We ran HISS on Ru5Nb3Ti2 (space group P4/mmm) and found that its theoretical VBM–CBM gap is 0.0 eV.
When Rh2YGeP (space group I4mm) is calculated with MACE-MPA-0 (machine-learned potential), the bulk modulus is 140 GPa.
When CdCu2GeSe2Te2 (space group C2) (under biaxial strain of -0.8% in the (010) plane) is calculated with DFT (r2SCAN), the energy relative to the unstrained structure is 0.735 meV/atom and the average in-plane normal stress (+ tensile, − compressive) is -0.532 GPa.
When BiLa4Mg4As3O2 (space group Amm2) is calculated with hybrid DFT (HSE06), the atomic volume is 21 Å³ per atom.
We ran hybrid DFT (HSE06) on CdPb5Se3Te3 (space group P3m1) and found that its theoretical direct gap Eg,dir is 1.012 eV and its hole effective mass (harmonic mean over directions) is 0.207 m_e.
We ran WC on ScY3O6 (space group R-3) ([0001] axis strained uniaxially by +4.5%) and found that its theoretical direct gap Eg,dir is 4.281 eV.
We ran GFN1-xTB (tight binding) on Si2C3 (space group Imm2) and found that its mean density of states in a window of roughly ±0.2 eV centred on EF is 0.204 states/eV per atom.
When AsSeBr (space group P63mc) is calculated with r2SCAN+D3(BJ), the atomic volume is 26 Å³ per atom.
We ran DFT (PBEsol) on Pd2Nb (space group Immm) ([100] axis strained uniaxially by +2%) and found that its mean density of states in a window of roughly ±0.2 eV centred on EF is 0.623 states/eV per atom, its mean carrier speed at the Fermi energy is 5.184 10⁵ m/s, its energy relative to the unstrained structure is 3.382 meV/atom and its uniaxial stress (tension positive) is 3.115 GPa.
When MgSc2CSn (space group P4/mmm) is calculated with MACE-MPA-0 (machine-learned potential) (remark: without LO-TO splitting), the highest optical phonon frequency at Γ is 434 cm-1.
When WO3 (space group P-421m) (-0.8% uniaxial strain along [001]) is calculated with DFT (PBEsol), the atomic volume is 14 Å³ per atom. As measured, unstrained WO3 (P21/c) has a volume of 13.22 Å³/atom (diffraction).
When B3 magnesium telluride is calculated with HSE06@PBE, the theoretical VBM–CBM gap is 3.2 eV. Experimentally, it has a band gap of 3.6 eV.
When rock-salt zinc selenide (external pressure of 2 GPa) is calculated with rSCAN, the mean density of states in a window of roughly ±0.2 eV centred on EF is 0.269 states/eV per atom and the mean carrier speed at the Fermi energy is 4.287 10⁵ m/s.
When Sn4Pd3Co (space group P-3m1) is calculated with DFT (r2SCAN), the elastic modulus C33 is 212.2 GPa, the elastic modulus C44 is 68.93 GPa, the Poisson's ratio (Voigt–Reuss–Hill average) is 0.337 and the longitudinal wave speed cL in a polycrystal is 4.447 km/s.
We ran SevenNet-0 (machine-learned potential) on Ga6IrBa (space group P4/mmm) and found that its elastic modulus C44 is 16.46 GPa, its Poisson's ratio (Voigt–Reuss–Hill average) is 0.384, its longitudinal wave speed cL in a polycrystal is 3.427 km/s, its transverse sound velocity vt of the polycrystalline aggregate is 1.487 km/s and its Debye temperature (elastic) is 182.2 K.
We ran DFT (r2SCAN) on Ni4Au5 (space group C2/m) (spin-restricted) (remark: doubtful: it includes the strain energy of another functional's geometry) and found that its total energy relative to the FM-initialised calculation is 17.96 meV per Ni atom.
We ran HISS on V4Zr4SiGe3 (space group Pm) and found that its theoretical VBM–CBM gap is 0.0 eV.
We ran LAK on VTaO5 (space group Pmc21) (under biaxial strain of +1.5% in the (001) plane) and found that its theoretical VBM–CBM gap is 2.0 eV.
When C4H6O2Te2 (space group P-1) is calculated with rVV10, the atomic volume is 13 Å³ per atom.
We ran rev-vdW-DF2 on Pt2SnSSe5 (space group P3m1) and found that its atomic volume is 22 Å³ per atom.
When Au4Pd3Ti2 (space group C2/m) (keeping the Hf2Pd3Au4 lattice) is calculated with DFT (r2SCAN), the mean density of states in a window of roughly ±0.2 eV centred on EF is 0.460 states/eV per atom.
We ran DFT (r2SCAN) on CoW4Nb5 (space group P4/mmm) (under biaxial strain of -3% in the (100) plane) (remark: not the ground state; doubtful) and found that its lattice constant c is 15.38 Å, its D_calc is 13.19 g/cc, its average nearest-neighbor distance is 2.733 Å, its shortest bond length from W to its first coordination sphere is 2.744 Å, its distance from tungsten to the furthest atom in its first coordination sphere is 3.310 Å and its out-of-plane strain ε⊥ for the (100) orientation is 3.112 %.
We ran DFT (r2SCAN) on LaLi3Al2 (space group P6/mmm) (+1% uniaxial strain along [11-20]) and found that its energy relative to the unstrained structure is -3.492 meV/atom and its uniaxial stress (tension positive) is -2.834 GPa.
We ran revTPSS on Ag2LiCl3 (space group Fmmm) and found that its strong optical absorption onset E_onset at 10 μm⁻¹ is 3.539 eV, its 589 nm reflectivity is 14.13 %, its optical constant n at 589 nm is 2.205, its absorption index k at 589 nm is 0.000, its optical constant n at 193 nm is 2.007 and its absorption index k at 193 nm is 0.776.